crystal  symmetry  case  experiment  theory  remark  result
Cu<sub>2</sub>Ga<sub>2</sub>Te<sub>3</sub>Se  C2, monoclinic  -  -  r2SCAN  -  E<sub>form</sub> -0.4 eV/atom
NbVO<sub>5</sub>  P2<sub>1</sub>/m, monoclinic  -  -  r²SCAN+rVV10  -  theoretical lowest direct bandgap 2.38 eV
ZrOSe  Pnma  -  -  r2SCAN  -  E<sub>form</sub> -2.6 eV/atom
KRhTe<sub>2</sub>  R-3m, rhombohedral  -  -  HSE06  -  theoretical band-gap energy 1.0 eV
Na3InO2F2  R-3m  temperature: 300  -  Boltzmann equation in r²SCAN  -  average lattice thermal conductivity at room temperature from the Boltzmann transport equation with r2SCAN 8.36 W/m-K
LuSI  Pmmn, orthorhombic  -  -  r²SCAN, averaged at 300 K  -  ⟨m<sub>h</sub>*⟩ 0.56 m_0
PbSn<sub>2</sub>As<sub>3</sub>  C2/m, monoclinic  -  -  r²SCAN+rVV10  -  E<sub>form</sub> 0.0 eV/atom
CuGe<sub>2</sub>ICl<sub>2</sub>  P-3m1, trigonal  -  -  HSE06  -  theoretical lowest direct bandgap 0.05 eV
Ra<sub>2</sub>TiO<sub>4</sub>  P2<sub>1</sub>/c, monoclinic  start: r²SCAN  -  G0W0 from r²SCAN  -  minimum direct band gap E<sub>g</sub> (G0W0 on r2SCAN) 5.94 eV; difference between the direct and fundamental band gaps (G0W0 from r2SCAN) 0.12 eV
CsGeSiH  P3m1  -  -  G0W0 with spin-orbit coupling  -  theoretical band-gap energy 2.1 eV
CdIn2Te4  I-42m  -  CdIn2Te4 (defect chalcopyrite, I-4): density 5.9 g/cm³  r²SCAN+rVV10  -  ρ 5.76 g/cc; atomisation energy per atom 2.85 eV/atom
AsF<sub>3</sub>  Pna2<sub>1</sub>, orthorhombic  -  -  r²SCAN, of the electrons alone, at long wavelengths  -  optical index n 1.465; refractive index anisotropy (Δn) 0.018
Ba<sub>2</sub>Ge<sub>5</sub>Si  Amm2, orthorhombic  -  -  r²SCAN+rVV10  -  net magnetization 0.0 μ_B/atom
TiPd3  I4/mmm  -  -  phonons alone in r²SCAN, at 300 K  -  r2SCAN electron mean free path at room temperature 21.0 nm
KBaSb<sub>2</sub>O<sub>6</sub>  Fm-3m, cubic  -  -  r²SCAN+rVV10  -  ρ 6.23 g/cc; E<sub>compound</sub> − E<sub>competing</sub> phases 35 meV per atom; atomisation energy per atom 4.63 eV/atom; density of states at the Fermi level 0.07 per eV per atom
NaSbTe2  R-3m  temperature: 300, doping: 21  -  r²SCAN with spin-orbit coupling  -  conductivity mass for n-type doping of 10²¹ cm⁻³ at room temperature 0.61 m_0; doping-optimized n-type power factor at room temperature for a 10 fs scattering time 3.1 μW/(cm K²); maximum n-type power factor along the best axis at room temperature (τ = 10 fs) 5.4 μW/(cm K²); conductivity mass for p-type doping of 10²¹ cm⁻³ at room temperature 0.77 m_0; power factor S²σ at optimal hole doping at room temperature for a relaxation time of 10 fs 47.9 μW/(cm K²); doping-optimized p-type power factor along the most favorable axis at room temperature for a 10 fs scattering time 61.3 μW/(cm K²)
AcTeBr  Pmmn, orthorhombic  -  -  r²SCAN, of the electrons alone  -  refractive index anisotropy (Δn) 0.370; optical index n 2.200
LaI<sub>2</sub>  I4/mmm, tetragonal  -  -  r²SCAN+rVV10  -  current spin polarization (I<sub>maj</sub> − I<sub>min</sub>)/(I<sub>maj</sub> + I<sub>min</sub>) 0.0 %; rms group velocity of electrons at the Fermi energy 4.75 10⁵ m/s; minimum plasma frequency over all directions 0.65 eV; ρλ product 39.2 10⁻¹⁶ Ω m²; best-axis resistivity scaling figure of merit ρ<sub>0</sub> × λ 26.9 10⁻¹⁶ Ω m²; ρλ along the worst axis 495.6 10⁻¹⁶ Ω m²
Li3HS  Pm-3m  -  -  r2SCAN  -  atomic volume 11 Å3/atom
K<sub>4</sub>HgSb<sub>2</sub>  R-3m, rhombohedral  -  -  r²SCAN+rVV10  -  static k value 8
Li<sub>2</sub>HgO<sub>2</sub>  I4/mmm, tetragonal  -  -  r²SCAN+rVV10  -  net magnetization 0.0 μ_B/atom
K<sub>4</sub>CaZnTe<sub>4</sub>  I222, orthorhombic  -  -  r²SCAN with independent particles and HSE06's gap, where absorption reaches 1 per μm  by direct transitions alone, 0.15 eV above the indirect gap  photon energy at α = 1 × 10⁴ cm⁻¹ 3.10 eV
TaFeP  Pnma, orthorhombic  -  -  r2SCAN  -  atomic volume 12 Å3/atom
AgHF<sub>2</sub>  P4/mmm, tetragonal  -  -  r²SCAN+D4  -  electron density-of-states effective mass 0.52 m_0; closest approach in energy of the next band to the lowest conduction band in the vicinity of the CBM 5.00 eV; effective electron mass m<sub>n</sub>* in the direction of lowest mass 0.50 m_0; effective electron mass m<sub>n</sub>* in the direction of largest mass 0.54 m_0; energy separation to the next conduction band at the CBM 5.00 eV; density of states effective mass of holes m<sub>dh</sub> 6.57 m_0
SrPd<sub>2</sub>Ga<sub>2</sub>  I4/mmm, tetragonal  -  -  PBEsol  -  atomic volume 20 Å3/atom
SrCuAu  P-6m2, hexagonal  -  -  r²SCAN+rVV10  -  atomic volume 23 Å3/atom
BeS  Pm-3n, cubic  -  BeS (F-43m): band gap 5.5 eV  r2SCAN  -  theoretical band-gap energy 3.6 eV
TaNbC  P3m1, trigonal  -  -  r2SCAN  -  minimum over directions of the r2SCAN phonon-limited resistivity ρ at room temperature 16.43 μΩ cm; r2SCAN electrical resistivity anisotropy ratio (max/min) 1.23; phonon-limited resistivity at 77 K from the Ziman formula (r2SCAN) 2.13 μΩ cm; phonon-limited (1/ρ)(dρ/dT) at room temperature from r2SCAN 0.416 % per K; τ<sub>Drude</sub>(300 K) 23.2 fs; Drude plasma frequency calculated with r2SCAN 3.35 eV
MgTl  R-3m, rhombohedral  -  MgTl (Pm-3m): volume 23.88 Å³/atom (diffraction)  PBEsol, at 300 K with vibrations  -  PBEsol volume at room temperature including vibrational effects 24.70 Å3/atom
LaBiTe<sub>2</sub>  R-3m, rhombohedral  -  -  r²SCAN+rVV10  -  ρ 6.66 g/cc; atomisation energy per atom 3.65 eV/atom; density of states at the Fermi level 0.651 per eV per atom
NaHoTi<sub>2</sub>O<sub>6</sub>  Pmc2<sub>1</sub>, orthorhombic  -  -  r2SCAN  -  static k value 51
Zn<sub>2</sub>SbBF<sub>4</sub>  P2<sub>1</sub>2<sub>1</sub>2<sub>1</sub>, orthorhombic  -  -  HSE06  -  theoretical lowest direct bandgap 3.59 eV